Computed values

ZrN (P63/mmc), +0.75% biaxial strain in the (10-10) plane / DFT-PBE / lowest optical phonon at the zone centre (negative if imaginary) 163.0 cm⁻¹
L12-ordered Fe3Pt, at 3 GPa / DFT-PBE / volume 12.8 Å³/atom; vs expt.: Fe3Pt (Pm-3m) at ambient pressure: volume 12.97 Å³/atom (diffraction)
TaNbRu6 (No. 123), +1.5% uniaxial strain along [100] / DFT (LDA) / density of states within about 0.2 eV of the Fermi level 1.172 states/eV per atom
Pt3Al (Pm-3m), +3% uniaxial strain along [110] / DFT-PBE / volume 15.2 Å³/atom
HgAs2O6 (P-31m) / vdW-DF / shear modulus (Hill average) 39.73 GPa / Young's modulus (Hill average) 106.2 GPa / elastic constant C11 235.4 GPa / elastic constant C12 107.6 GPa / elastic constant C13 57.22 GPa
WVN2 (No. 123) / SevenNet-l3i5 (machine-learned potential) / elastic constant C11 439.0 GPa / elastic constant C12 483.2 GPa / elastic constant C13 316.2 GPa / elastic constant C33 583.3 GPa / elastic constant C44 -19.06 GPa
BiSb3Te6 (No. 8), +3% biaxial strain in the (100) plane, other dimensions held / PBE+D3(BJ) / energy relative to the unstrained cell 12.92 meV/atom / mean in-plane stress, positive in tension 1.975 GPa
B2AlN3 (No. 8) / DFT-PBEsol / mean distance from the B site to its 4 nearest neighbours 1.635 Å
GaAlNAs (P3m1) / DFT-PBE / density of states within about 0.2 eV of the Fermi level 0.133 states/eV per atom
HfPtS4 (No. 10), -2.4% biaxial strain in the (100) plane / revPBE / computed band gap 0.60 eV
Sr2AlBiO6 (No. 225) / DFT-PBEsol / energy of formation -2.35 eV/atom
19H-silicon carbide, +0.75% biaxial strain in the (11-20) plane / DFT-r2SCAN / strain normal to the (11-20) plane -0.210 %
cubic CsSnBr3 (Pm-3m) / DFT-PBE / mean electron mass 0.14 m_e
Fe3Pt4Ni5 (No. 47), +2.4% uniaxial strain along [001], other dimensions held / DFT-r2SCAN / density of states within about 0.4 eV of the Fermi level 0.630 states/eV per atom / spin polarisation near the Fermi level -52.81 % / largest spin moment on one atom 3.377 μB
vanadium(V) oxide (V2O5) (No. 2) / DFT-PBE (remark: doubtful: it includes the strain energy of another functional's geometry) / energy of formation -2.26 eV/atom; vs expt.: V2O5 (Pmmn): formation enthalpy -1552 kJ/mol, or -2.298 eV/atom (298 K)
RhCo3O6 (Pc) / DFT-r2SCAN / computed gap between filled and empty bands at the mesh's k-points, which can be wider than the band gap (0 if under 0.1 eV) 0.00 eV
FeAu7 (No. 139), +1% uniaxial strain along [110] / DFT-PBEsol / density of states within about 0.4 eV of the Fermi level 0.729 states/eV per atom / largest spin moment on one atom 3.127 μB / energy relative to the unstrained cell 0.382 meV/atom / uniaxial stress, positive in tension 0.361 GPa
In3Al2GaP3As3 (Cm) / DFT-PBE / energy of formation -0.36 eV/atom
GeSi7 (No. 160), -1.5% biaxial strain in the (0001) plane / DFT (LDA) (remark: doubtful: the gap is so narrow that the bands may be inverted) / mean electron mass 0.27 m_e
AuIn2Sb2 (P-1), -1.5% biaxial strain in the (001) plane / DFT-PBEsol / density of states within about 0.2 eV of the Fermi level 0.384 states/eV per atom / energy relative to the unstrained cell 3.423 meV/atom / mean in-plane stress, positive in tension -1.788 GPa
GeSi3O8 (Cmmm), -0.75% uniaxial strain along [010] / DFT-PBE / longest distance from Si to its first shell of neighbours 1.854 Å / mean transverse strain 0.064 %
L12 Fe3Ni / DFT-PBE / density of states within about 0.2 eV of the Fermi level 1.211 states/eV per atom / spin polarisation near the Fermi level -60.10 % / largest spin moment on one atom 2.556 μB
W3MoO12 (No. 8), -2.4% uniaxial strain along [100] / DFT-PBEsol (remark: doubtful) / mean electron mass 0.35 m_e
Sn3Se4S2, sheet / DFT-r2SCAN / electron affinity 5.20 eV